HSE06 run on orthorhombic ordered Ge0.125Si0.875 in Amm2, same cell size and shape as SnSi7 finished: theoretical smallest direct gap = 1.320 eV
rev-vdW-DF2 run on hexagonal WMoS2Se2 in P-6m2, under biaxial strain of +0.5% in the (0001) plane finished: theoretical smallest direct gap = 0.505 eV; vs lab value: WMoS2Se2 (alloy, P63/mmc): optical gap 1.74 eV (nanostructure, UV-Vis absorbance)
HSE06 run on tetragonal Ba2AlTaO6 in P4/mmm finished: theoretical smallest direct gap = 2.588 eV
GFN1-xTB (tight binding) run on WMo3S7Se in P3m1 (remark: doubtful: it relaxed to a cell whose proportions differ from the given one's by over 8%) finished: theoretical smallest direct gap = 0.623 eV
rSCAN run on tetragonal LuBiAl2O6 in P4/mmm, same cell size and shape as LaBiAl2O6 finished: theoretical smallest direct gap = 3.405 eV
HSE06@PBE run on orthorhombic ordered Mg0.375Zn0.625Te in Pmm2, Pmm2 configuration, 58% heteroatomic pairs finished: theoretical smallest direct gap = 2.374 eV
HSE06 run on SiGe in P3m1 finished: theoretical smallest direct gap = 1.119 eV
PBE run on rhombohedral BaMgSe2 in R-3m, at a pressure of 6 GPa finished: theoretical smallest direct gap = 2.182 eV
HSE06@PBE run on monoclinic ordered AlSe0.625S0.375 in Pm finished: theoretical smallest direct gap = 1.891 eV
r²SCAN run on zinc blende AlN, uniaxial strain ε = -1% along [001] finished: theoretical smallest direct gap = 4.832 eV; vs lab value: AlN (F-43m): smallest direct gap 5.93 eV (film, spectroscopic ellipsometry)
PBE run on SnWO5 in I4mm finished: theoretical smallest direct gap = 2.072 eV
PBE0@PBE run on TaNbO5 in P21/m, +2.4% uniaxial strain along [010], other dimensions held finished: theoretical smallest direct gap = 4.452 eV